Formula & Symmetry & Case & measured & Theory & Result \\
\hline
Fe2SnSi & P4/mmm & on the lattice of Fe2GaSi & - & DFT (PBEsol) & DOS within ~0.2 eV of E_F 0.371 states/eV per atom; mean Fermi speed 2.975 10⁵ m/s; G_Hill 142.5 GPa; Young's modulus (Voigt–Reuss–Hill average) 378.4 GPa; elastic stiffness coefficient c11 562.4 GPa; elastic stiffness coefficient c12 225.2 GPa \\
Ti₃Cu₂In₃ & P6̄2m & - & - & DFT-LDA & DOS within ~0.2 eV of E_F 0.922 states/eV per atom; maximum local spin moment 0.000 μB \\
UFe₂P₂ & P4/nmm & - & - & LDA (VWN) & DOS within ~0.2 eV of E_F 1.219 states/eV per atom; maximum local spin moment 0.000 μB \\
W₃Co₃Pt₂ & Pmm2 & - & - & HSE06 hybrid DFT & DOS within ~0.2 eV of E_F 0.468 states/eV per atom; spin polarization around the Fermi energy -18.31 %; maximum local spin moment 2.242 μB \\
iron digermanide (FeGe₂) & C2/m & - & FeGe2 (I4/mcm): ordered moment 1.2 μB (for Fe) & HSE06 hybrid DFT & DOS within ~0.2 eV of E_F 0.243 states/eV per atom; spin polarization around the Fermi energy -9.05 %; maximum local spin moment 1.773 μB \\
Zr₃O & P6₃22 & biaxial ε_∥ = +3%, (112̄0) plane & - & HSE06 hybrid DFT & DOS within ~0.2 eV of E_F 0.470 states/eV per atom \\
ZrNi6Zn & P-6m2 & on the lattice of TiNi6Zn & - & rev-vdW-DF2 & DOS within ~0.2 eV of E_F 1.057 states/eV per atom \\
ScTaRuIn & P4mm & with the lattice vectors of ScZrRuIn & - & DFT (PBEsol) & DOS within ~0.2 eV of E_F 1.032 states/eV per atom; mean Fermi speed 2.171 10⁵ m/s \\